Computed values

With evGW0@r2SCAN, we obtain for W2Se3Te in No. 156 (+1.5% biaxial strain in the (0001) plane) a calculated direct band gap of 1.373 eV.
Calculations on Sr3SeTe2 in No. 164 with PBEsol yield a calculated direct band gap of 2.256 eV.
Calculations on K2MgSnS4 in No. 121 (on the lattice of K2MgGeS4) with HSE06 yield a calculated direct band gap of 3.824 eV.
Calculations on MgBi4O8 in No. 2 (+2% biaxial strain in the (001) plane, other dimensions held) with evGW0@r2SCAN yield a calculated direct band gap of 2.346 eV.
Calculations on RbK3Na2As2 in No. 156 (-1% uniaxial strain along [11-20]) with PBEsol yield a calculated direct band gap of 0.173 eV.
Calculations on Y2SSe2 in No. 71 (-3% biaxial strain in the (100) plane) with HSE06 yield a calculated direct band gap of 2.423 eV.
Calculations on Cs3RbCu2P2 in No. 6 with DD-r2SCANH yield a calculated direct band gap of 2.110 eV.
Calculations on Cs2AgAs in No. 63 (+3% biaxial strain in the (001) plane) with HSE06 yield a calculated direct band gap of 1.661 eV.
Calculations on AlB2N3 in No. 156 (at 10 GPa) with LDA (VWN) yield a calculated direct band gap of 4.165 eV.
With HSE06, we obtain for MgZn2S3 in No. 164 a calculated direct band gap of 2.277 eV.
Calculations on Lu2BiAsO8 in C2 (+2.4% biaxial strain in the (001) plane, other dimensions held) with r2SCAN+rVV10 yield a calculated direct band gap of 1.720 eV.
With rVV10, we obtain for NSe2O in P-1 (at 2 GPa) a calculated direct band gap of 0.945 eV.
With r2SCAN0, we obtain for K2SiH6 in Fm-3m a calculated direct band gap of 4.580 eV.
Calculations on YAuSTe in No. 166 with HSE06 yield a calculated direct band gap of 2.051 eV.
With HSE06, we obtain for MgTe in F-43m a calculated direct band gap of 3.254 eV. Experiment gives it a band gap of 3.5 eV (quoted in the Experimental column of Table 1).
With DD-RSH-CAM, we obtain for Ba3SrNb2O9 in No. 164 (+3% uniaxial strain along [11-20]) a calculated direct band gap of 5.654 eV.
With PBE0, we obtain for MgSn4Se5 in No. 12 a calculated direct band gap of 1.002 eV.
With HSE06, we obtain for Sr2AlO3H in No. 107 a calculated direct band gap of 5.945 eV.
With HSE06, we obtain for Be2ZnCdSe4 in Pc a calculated direct band gap of 3.187 eV.
Calculations on LiYNiSi in No. 216 (on the lattice of LiYPdSi) with TASK yield a calculated direct band gap of 1.088 eV.
With PBE0-1/3, we obtain for In7AlAs8 in No. 160 a calculated direct band gap of 1.615 eV.
Calculations on magnesium oxide in No. 225 (+1.6% uniaxial strain along [110], other dimensions held) with GW (G0W0 from r2SCAN) yield a calculated direct band gap of 7.488 eV. Experiment gives unstrained MgO (NaCl type, Fm-3m) a band gap of 8.0 eV.
With LDA, we obtain for Sc2S2Se in No. 166 a calculated direct band gap of 2.051 eV.
Calculations on MgAl2Se4 in No. 121 with LC-ωPBE yield a calculated direct band gap of 7.934 eV.
Calculations on rhombohedral tungsten disulfide (+2.4% shear strain between [11-20] and [1-100]) with HSEsol yield a calculated direct band gap of 2.411 eV. When unstrained WS2 (3R, R3m) is measured, the smallest direct gap is 2.06 eV (77 K, A exciton transition energy, exciton binding not added).
Calculations on Li2TiN2 in No. 164 (+2.4% uniaxial strain along [1-100], other dimensions held) with HSE06 yield a calculated direct band gap of 2.434 eV.
Calculations on MgSbO2F in No. 11 with DD-r2SCANH+SOC yield a calculated direct band gap of 5.877 eV.
With HSE06, we obtain for AlSbO3 in R3m a calculated direct band gap of 4.260 eV.
With HSE06+D3(BJ), we obtain for W3MoS5Se3 in No. 156 a calculated direct band gap of 1.743 eV.
With DSH, we obtain for patronite vanadium tetrasulfide in No. 15 a calculated direct band gap of 1.765 eV. Experiment gives VS4 (C2/c) a band gap of 1.0 eV (approximate).
Calculations on ScInAl2N4 in No. 115 (+2.4% biaxial strain in the (001) plane, other dimensions held) with vdW-DF-cx yield a calculated direct band gap of 1.903 eV.
With N12-SX, we obtain for Ge3Si in P3m1 a calculated direct band gap of 0.778 eV.